MACE-MPA-0 (machine-learned potential) gives the (11-20) surface of GdGa2 [P6/mmm] (4.2 Å film) a surface energy of 1.10 J/m2.

optB86b-vdW gives the tetragonal NbAsO5(100) surface [#85] (16.5 Å film) an ionization energy of 7.84 eV.

r2SCAN predicts that S(Br) in tetragonal Tl5Te2Br [#140] (1 in 4) has a lattice constant a of 9.069 Å, a lattice constant c of 13.14 Å, a mean distance from the doped site to its 10 nearest neighbours of 3.476 Å and a change in volume per atom of -1.410 %.

Experimentally, GaP (P63mc) has a band gap of 2.19 eV (nanostructure, film, 10 K, photoluminescence excitation). HSE06 predicts that Br substituting for P in wurtzite GaP [P63mc] (1 in 18) has a calculated widest gap near the Fermi level of 1.685 eV and a calculated gap between filled and empty levels of 0.000 eV.

r2SCAN gives the (11-20) surface of InMnVF6 [P312] (8.2 Å film) a largest spin moment on one atom of 4.443 μB.

AM05 gives Ni(Zn) (4-fold site) in tetragonal CaZn3Al [#107] (1 in 15) a density of states within about 0.4 eV of the Fermi level of 0.443 states/eV per atom.

HSE06 predicts that Sn substituting for Nb (site 1 of 4) in TaNbN2 [P3m1] (8.33% Sn) has a density of states within about 0.4 eV of the Fermi level of 0.170 states/eV per atom.

r2SCAN gives tetragonal RuPt4Al2 [#107] a lattice constant a of 2.775 Å, a lattice constant c of 27.02 Å, a density of 14.93 g/cm³, a mean distance to the nearest neighbour of 2.645 Å and a mean distance from Pt to its 12 nearest neighbours of 2.765 Å.

HSE06 gives orthorhombic NbMoCo2Si2 [#31] a formation energy of -0.47 eV/atom.

PBEsol gives Se substituting for In in thortveitite-type In2Ge2O7 [C2/m] (1 in 6) (remark: doubtful: a missing or small moment may come from starting with too little spin, or none) a substitution energy of 5.11 eV.

HSE06 gives orthorhombic Ag6Cu5Al [#38] a density of states within about 0.4 eV of the Fermi level of 0.256 states/eV per atom.

BEEF-vdW predicts that the (100) surface of Sc3Mo4 [I4/mmm] (4.8 Å film) has a density of states within about 0.2 eV of the Fermi level of 1.604 states/eV per atom.

HSE06 predicts that tetragonal ordered Hf0.5Zr0.5Ag [#99] has a density of states within about 0.4 eV of the Fermi level of 0.437 states/eV per atom, a shear modulus (Hill average) of 54.73 GPa, a Young's modulus (Hill average) of 141.8 GPa, an elastic constant C11 of 164.8 GPa, an elastic constant C12 of 92.25 GPa and an elastic constant C13 of 94.93 GPa.

PBEsol predicts that hexagonal CeHg3 [#194] has a calculated band gap of 0.00 eV.

HSE06 predicts that Br substituting for Se (next to 3 Ba, 1 Ca and 2 Sn) in Ba2CaSnSe4 [P2/m] (1 in 16) has a calculated widest gap near the Fermi level of 2.120 eV and a calculated gap between filled and empty levels of 0.000 eV.

PBEsol gives Zr4CoPt [I422] a density of states within about 0.2 eV of the Fermi level of 1.290 states/eV per atom, a shear modulus (Hill average) of 28.16 GPa, a Young's modulus (Hill average) of 79.24 GPa, an elastic constant C11 of 190.7 GPa, an elastic constant C12 of 151.1 GPa and an elastic constant C13 of 100.9 GPa.